First-principles data

| Crystal | Theory | Stiffness matrix element C33 [GPa] | Stiffness matrix element C44 [GPa] | Stiffness matrix element C66 [GPa] | experiment |
|---|---|---|---|---|---|
| orthorhombic gadolinium ferrite | PBE+U | 269 | 77.2 | 100 | - |
| B1 yttrium monosulphide | rev-vdW-DF2 | 250 | 22.6 | 22.6 | C44 = 30 GPa |